Calculations on Sc2AlC2Cl [R3m, no. 160] with HSE06 hybrid DFT yield a calculated electronic band gap of 1.11 eV.

Calculations on Cs3Au2N3 [C2/m, no. 12] (start: r²SCAN) with GW (G0W0@r2SCAN) yield a calculated electronic band gap of 3.20 eV.

Calculations on barium calcium tungstate [I4/m, no. 87] with r2SCANh yield a calculated electronic band gap of 4.18 eV. When it is measured, the band gap is 3.6 eV (powder, diffuse reflectance).

Calculations on niobium tetrabromide [Cmce, no. 64] with HSE06 hybrid DFT yield a calculated electronic band gap of 1.27 eV.

With GW (G0W0@r2SCAN), we obtain for Cs2Te3 [Cmc21, no. 36] (start: r²SCAN) a calculated electronic band gap of 1.44 eV.

With r2SCANh, we obtain for magnesium sulfide [Pm-3n, no. 223] a calculated electronic band gap of 4.14 eV.

Calculations on SrMg(CO3)2 [R-3c] with DD-r2SCANH with spin-orbit coupling yield a calculated electronic band gap of 9.78 eV.

With HSE06 hybrid DFT, we obtain for RbK4AlO4 [Pmmn, no. 59] a calculated electronic band gap of 3.31 eV.

With HSE06 hybrid DFT, we obtain for C5H3NI2 [Fmm2, no. 42] a calculated electronic band gap of 3.95 eV.

Calculations on sodium magnesium fluoride [Cmcm, no. 63] with HSE06 hybrid DFT yield a calculated electronic band gap of 9.26 eV.

With HSE06 hybrid DFT, we obtain for Ra2ThSbO6 [R-3, no. 148] a calculated electronic band gap of 2.95 eV.

Calculations on KFe2AsS2 [Cmcm, no. 63] with HSE06 hybrid DFT yield a calculated electronic band gap of 1.38 eV.

With HSE06 hybrid DFT, we obtain for PbPt2I6 [C2/m, no. 12] a calculated electronic band gap of 1.85 eV.

With r2SCAN meta-GGA, we obtain for BaPa2VN5 [Immm, no. 71] a calculated electronic band gap of 0.18 eV.

Calculations on betaII-lithium orthovanadate with HSE06 hybrid DFT yield a calculated electronic band gap of 5.77 eV. Experiment gives it an optical gap of 3.87 eV (single crystal, UV-visible transmission edge).

With HSE06 hybrid DFT, we obtain for Sr2RhNbO6 [P21/c, no. 14] a calculated electronic band gap of 2.86 eV.

With r2SCAN meta-GGA, we obtain for CaRuP [P4/nmm, no. 129] a calculated electronic band gap of 0.00 eV.

With HSE06 hybrid DFT, we obtain for Sr2Ge5S12 [P1, no. 1] a calculated electronic band gap of 2.36 eV.

Calculations on cobalt metagermanate [R3c, no. 161] with r2SCAN+U yield a calculated electronic band gap of 1.93 eV.

Calculations on LuUB8 [Cmmm, no. 65] with r2SCAN meta-GGA yield a calculated electronic band gap of 0.00 eV.

With optB86b-vdW, we obtain for PHI2 [P-1, no. 2] a calculated electronic band gap of 1.70 eV.

Calculations on TmAgTe2 [P-3m1, no. 164] with HSE06 hybrid DFT (remark: 4f levels left out) yield a calculated electronic band gap of 1.18 eV.

With HSE06 hybrid DFT, we obtain for Ag3AuO2 [R-3m, no. 166] a calculated electronic band gap of 1.58 eV.

Calculations on BaBiF5 [P4/nmm, no. 129] with r2SCAN meta-GGA yield a calculated electronic band gap of 5.65 eV.

Calculations on PaNS [P213] (no spin) with r2SCAN+rVV10 yield a calculated electronic band gap of 2.10 eV.

With DFT (PBE), we obtain for In2WO4 [C2/c, no. 15] a calculated electronic band gap of 1.99 eV.

Calculations on Cs2HgPdF6 [Fm-3m, no. 225] with HSE06 hybrid DFT yield a calculated electronic band gap of 2.48 eV.

Calculations on CaAu2Ge2 [I4/mmm, no. 139] with r2SCAN meta-GGA yield a calculated electronic band gap of 0.00 eV.

With DD-RSH-CAM, we obtain for potassium hexafluorosilicate [P-3m1, no. 164] a calculated electronic band gap of 14.56 eV. As measured, K2SiF6 (Fm-3m) has an optical gap of 9.6 eV (powder, 7.3 K, exciton peak in synchrotron VUV luminescence excitation spectrum).

Calculations on HfSn [P213, no. 198] with r2SCAN meta-GGA yield a calculated electronic band gap of 0.00 eV.

Calculations on Fe5O8 [F-43m, no. 216] with r2SCAN+U yield a calculated electronic band gap of 0.00 eV.

Calculations on Ac2MgSe4 [Pnma] with HSE06 hybrid DFT yield a calculated electronic band gap of 3.52 eV.